Na2CoNiO4 in Pc by r2SCAN meta-GGA -> largest atomic spin magnetic moment 3.120 μ_B
CuTe₂Br in P2₁/c, No. 14, at the lattice parameters of CuTe₂I by DFT-LDA -> effective mass of electrons 0.58 m_e
Sr2RuTaO6 in P4/mmm, +1.6% biaxial strain in the (001) plane, other dimensions held by SCAN -> electronic density of states near the Fermi level (within about 0.2 eV) 0.206 states/eV per atom, spin polarisation near the Fermi level -84.50 %, largest atomic spin magnetic moment 0.774 μ_B
calcium hydride (CaH₂) in P4₂/mnm, No. 136, under 16 GPa by DFT (PBE) -> average volume per atom 11.4 Å3/atom; vs lab value: CaH2 (Pnma) at ambient pressure: volume = 12.23 Å³/atom (293 K, diffraction)